DFT (PBEsol) run on KZnAs in P63mc finished: cell volume per atom = 29 Å3/atom [experimental value: KZnAs (P63/mmc): volume = 26.43 Å³/atom (diffraction)]
DFT (PBE) run on WMoRu6 in P-6m2, -1% uniaxial strain along [0001] finished: cell volume per atom = 14 Å3/atom
DFT (PBEsol) run on Ru₂NbTi in Fm3̄m finished: cell volume per atom = 15 Å3/atom
MACE-MPA-0 (machine-learned potential) run on AlInPAs in R3m finished: cell volume per atom = 25 Å3/atom
r2SCAN meta-GGA run on SnCdN₂ in P3m1, under 3 GPa pressure finished: cell volume per atom = 16 Å3/atom
DFT (PBEsol) run on Ti in Im3̄m finished: cell volume per atom = 17 Å3/atom [experimental value: volume = 17.68 Å³/atom (298 K, diffraction)]
GFN1-xTB (tight binding) run on TiSi₃C₄ in P3m1 finished: cell volume per atom = 11 Å3/atom
DFT (PBEsol) run on Al₇GaN₈ in Cm finished: cell volume per atom = 11 Å3/atom